{"compound": "W3TaC2N2", "space_group": "#25", "system": "+2% biaxial strain parallel to (001)", "method": "PBEsol", "longest distance from N to its first shell of neighbours [Å]": 2.242, "strain normal to the (001) plane [%]": -1.027}
{"compound": "HfSiS", "space_group": "#129", "method": "PBE", "shear modulus (Hill average) [GPa]": 92.77, "Young's modulus (Hill average) [GPa]": 227.6, "elastic constant C11 [GPa]": 253.6, "elastic constant C12 [GPa]": 86.08, "elastic constant C13 [GPa]": 82.62, "elastic constant C33 [GPa]": 240.4}
{"compound": "RuZrSr2O6", "space_group": "#12", "method": "PBEsol", "density of states within about 0.2 eV of the Fermi level [states/eV per atom]": 0.274, "spin polarisation near the Fermi level [%]": -97.67, "largest spin moment on one atom [μB]": 1.084}
{"compound": "ordered Ga0.6Al0.4Sb", "space_group": "#160", "system": "under an applied pressure of 3 GPa", "method": "PET-OMat-S+D3(BJ) (machine-learned potential)", "volume [Å³ per atom]": 27.5}
{"compound": "ordered CuIn0.5Ga0.5O2", "space_group": "#164", "method": "MACE-MPA-0 (machine-learned potential)", "shear modulus (Hill average) [GPa]": 43.82, "Young's modulus (Hill average) [GPa]": 118.1, "elastic constant C11 [GPa]": 176.9, "elastic constant C12 [GPa]": 83.60, "elastic constant C13 [GPa]": 87.22, "elastic constant C33 [GPa]": 336.8}
{"compound": "silver antimonate", "space_group": "#167", "method": "SevenNet-l3i5 (machine-learned potential)", "volume [Å³ per atom]": 12.4, "measured": "AgSbO3 (Fd-3m): volume = 13.44 Å³/atom (298 K, diffraction)"}
{"compound": "ZrAl2SrO6", "space_group": "#155", "method": "optB88-vdW", "calculated smallest direct gap [eV]": 3.428}
{"compound": "ScB2N3", "space_group": "#156", "method": "LDA", "remark": "doubtful: it includes the strain energy of another functional's geometry", "energy of formation [eV per atom]": -1.05}